First-principles data

Crystal, Symmetry, Method, Result, experiment
LiMg14Sn, Amm2, PW91, density of states N(E) averaged over approximately EF ± 0.4 eV 0.404 states/eV per atom, -
LaO3Ti, I4/mcm, r2SCAN, calculated band gap 0.00 eV, "LaO3Ti (Pnma): band gap = 0.1 eV (300 K, optical conductivity)"